Simulation summary

Zn4SSe2Te in P3m1 | Stillinger-Weber (force field) | bulk elastic modulus 85 GPa
TaTe4 in P4/mcc | PBE | cell volume per atom 30 Å³ per atom; vs lab value: TaTe4 (P4cc): volume 28.89 Å³/atom (diffraction)
nevskite (bismuth monoselenide) | RPBE+D3 (remark: doubtful: it includes the strain energy of another functional's geometry) | heat of formation -0.3 eV atom⁻¹; vs lab value: formation enthalpy -48.1 kJ/mol, or -0.249 eV/atom (298.15 K, direct synthesis calorimetry)
monoclinic Al9 Ir2 in P2₁/c, -3.6% [001] uniaxial strain, lateral dimensions fixed | PBE | average nearest-neighbour interatomic distance 2.514 Å | minimum first-shell distance around Ir 2.442 Å | maximum first-shell Ir–neighbour separation r_max 2.592 Å
trigonal ordered Ge₀.₂₅Si₀.₇₅ in P3m1 | revPBE | frequency of the lowest Γ-point optical mode (negative values denote imaginary frequencies) 88.66 1/cm
tetragonal Hf2 O6 Pb1 Sr1 in P4/mmm | PBEsol | cell volume per atom 14 Å³ per atom
trigonal Al2 Ga1 O9 Y3 in P-3m1 | HSE06@PBE | calculated Eg (direct) 4.975 eV
CaTiO3 in Pm-3m, on the lattice of SrTiO3 | revTPSS | VRH shear modulus G 100.3 GPa | Hill Young's modulus EH 247.5 GPa | C11 304.0 GPa | C12 79.90 GPa | C44 93.18 GPa; vs lab value: unstrained CaTiO3 (Pnma): shear modulus 106 GPa (ultrasonic interferometry)
rhombohedral Pb1 Te2 Zn1 in R-3m | MACE-MPA-0 (machine-learned potential) (remark: without LO-TO splitting) | top zone-centre optical mode 112 1/cm
trigonal C5 Ge1 Pb2 Si4 in P3m1 | r2SCAN | DOS within ~0.4 eV of EF 0.130 states/eV per atom
MnFe3Pd2Pt2 in P4mm | PET-OMat-S (machine-learned potential) | bulk elastic modulus 155 GPa
tetragonal Hf1 Ru4 Si4 Ta1 in P4/mmm | r2SCAN | DOS within ~0.2 eV of EF 0.473 states/eV per atom